Computed values

Formula & Symmetry & System & Theory & Remark & Result & experimental value \\
\hline
C54 titanium disilicide & Fddd & biaxially strained by -3% in the (010) plane & optB86b-vdW & - & density of states within about 0.2 eV of the Fermi level 0.356 states/eV per atom & - \\
ZrGeO4 & I-4m2 & - & PBE & - & mean electron mass 0.62 electron masses & - \\
GaBNSb & Pmm2 & - & r2SCAN & doubtful: it includes the strain energy of another functional's geometry & energy of formation 0.2 eV per atom & - \\
zinc-blende germanium carbide & F4̄3m & +3.6% uniaxial deformation along [111], cell otherwise fixed & r2SCAN & - & energy relative to the unstrained cell 20.84 meV/atom; uniaxial stress, positive in tension 15.01 GPa & - \\
Fe2CoPtNi4 & Pmmm & - & PW91 & - & calculated band gap 0.0 eV & - \\
rhombohedral BaTiO3 & R3m & at 3 GPa & rigid-ion Morse (force field) & doubtful & volume 13 Å³ per atom & BaTiO3 (R3m) at ambient pressure: volume 12.84 Å³/atom (diffraction) \\
TiSi₂O₆ & C2 & - & PBE & - & lattice constant a 9.460 Å; lattice constant b 5.043 Å; lattice constant c 5.757 Å; density 2.419 g/cm³; mean distance to the nearest neighbour 1.651 Å; β of the conventional cell 91.18 ° & - \\
Sc₅Al₃N₈ & P6̄m2 & P6̄m2 chemical order, 25% hetero-pairs & LDA & - & calculated band gap 1.2 eV & - \\
MoO3-II & P21/m & +0.5% uniaxial strain along [010] & rev-vdW-DF2 & - & energy relative to the unstrained cell 0.205 meV/atom; uniaxial stress, positive in tension 1.130 GPa & - \\
Ni4GeSi3 & Pm & - & PBEsol & - & volume 12 Å³ per atom & - \\
In2GaPSb2 & I-4m2 & -2% uniaxial strain along [001] & revTPSS & - & volume 30 Å³ per atom & - \\
anatase-type ZrO2 & I41/amd & - & GW (G₀W₀@PBE) & - & calculated band gap 5.6 eV & ZrO2 (phase not stated): band gap 5.8 eV (gate oxide) \\
CrTaN₂ & R3̄m & - & PBEsol & - & volume 9 Å³ per atom & - \\
Mn₆In₂CN & P4/mmm & biaxially strained by -1.5% in the (001) plane & PBEsol & - & lattice constant a 3.782 Å; lattice constant c 7.751 Å; density 8.767 g/cm³; mean distance to the nearest neighbour 2.052 Å; shortest distance from C to its first shell of neighbours 1.891 Å; longest distance from C to its first shell of neighbours 1.965 Å & - \\
Ru2NiGe2Si & P3m1 & at 12 GPa & PBEsol & - & volume 12 Å³ per atom & - \\
BaHfTi₂O₇ & Imma & at 12 gigapascals & PBEsol & - & calculated smallest direct gap 2.615 eV & - \\